A 2D sheet of BiCl₃ (uniaxial strain of -1.6% in the sheet plane, transverse to the shortest primitive vector) was studied in DFT (LDA), where its calculated min. direct gap equals 3.366 eV.

L11 CoPt (space group R3̄m) was studied in revTPSS, where its electronic DOS in a window of about ±0.2 eV centered on the Fermi energy equals 0.957 states/eV per atom, its avg. Fermi velocity v_F equals 4.211 10⁵ m/s, its degree of spin polarisation around E_F equals -62.38 % and its largest single-site spin moment (m_max) equals 1.879 μB. In the lab, CoPt (P4/mmm) shows an ordered moment of 1.7 μB (for Co, on a powder).

PbGe₃S₄ (space group Cm) was studied in HSE06@PBE, where its calculated band gap equals 1.0 eV.

WSSe (space group P3̄m1) (P3̄m1-ordered, unlike-pair fraction 14%) was studied in PET-OMat-S+D3(BJ) (machine-learned potential), where its atomic volume equals 19 Å³ per atom.

FeBC (space group P6₃mc) (under biaxial strain of -1% in the (112̄0) plane) was studied in PET-OMat-S (machine-learned potential), where its atomic volume equals 8 Å³ per atom.

Within DFT-r2SCAN, Nb6PtPd (space group P4/mmm) is found to have an electronic DOS in a window of about ±0.2 eV centered on the Fermi energy of 0.995 states/eV per atom.

TiSi₅C₆ (space group P3m1) was studied in DFT-PBEsol, where its calculated band gap equals 0.9 eV.

Within PET-OMAD-S+D3(BJ) (machine-learned potential), GeSSe (space group P3m1) is found to have a VRH shear modulus G of 24.79 GPa, a Young's modulus (Voigt–Reuss–Hill average) of 63.38 GPa, an elastic stiffness c11 of 139.5 GPa, an elastic stiffness c12 of 52.23 GPa, an elastic stiffness c13 of 22.74 GPa and an elastic stiffness c33 of 42.01 GPa.

Mg₃CdO₄ (space group Pm3̄m) (under biaxial strain of -1.5% in the (111) plane) was studied in DFT-PBE, where its lattice constant a equals 4.405 Å, its mass per unit volume equals 4.846 g/cm³, its nearest-neighbor distance averaged over all atoms equals 2.202 Å, its shortest center-to-vertex distance in the Cd coordination polyhedron equals 2.202 Å, its longest Cd–neighbour distance in the first coordination sphere equals 2.202 Å and its strain along the (111) plane normal equals 0.859 %.

Ba2SnTiO6 (space group P4/mmm) (started as P4/mmm) was studied in DFT-PBE, where its formation energy from the elements equals -2.6 eV per atom.

Within PET-OMat-S (machine-learned potential), rocksalt HoN is found to have a bulk modulus K of 161 GPa.

Within MACE-MPA-0 (machine-learned potential), BaPdCdGa₂ (space group P4/nmm) is found to have a bulk modulus K of 46 GPa.

Within DFT (LDA), W₂SSeTe₂ (space group P3m1) (under 0.5 GPa) is found to have an atomic volume of 21 Å³ per atom.

Zr4CN3 (space group Pm-3m) was studied in DFT-PBEsol, where its formation energy from the elements equals -1.7 eV per atom.

SnGeO4 (space group P321) (at 0.5 GPa) was studied in DFT-r2SCAN, where its atomic volume equals 20 Å³ per atom.

A 2D sheet of HfSeTe (under an in-plane biaxial strain of +3%) was studied in DFT-PBE (remark: doubtful: the gap is so narrow that the bands may be crossed or inverted), where its calculated band gap equals 0.1 eV.